C30H15IN9 (P1): theory against experiment

Volume
- calculated, vdW-DF2: 12.5 Å³/atom
- calculated, r2SCAN+D3(BJ): 11.92 Å³/atom
- calculated, rVV10: 11.84 Å³/atom
- calculated, HSE06+D3(BJ): 12.04 Å³/atom
- lab: 12.48 Å³/atom (293 K, diffraction)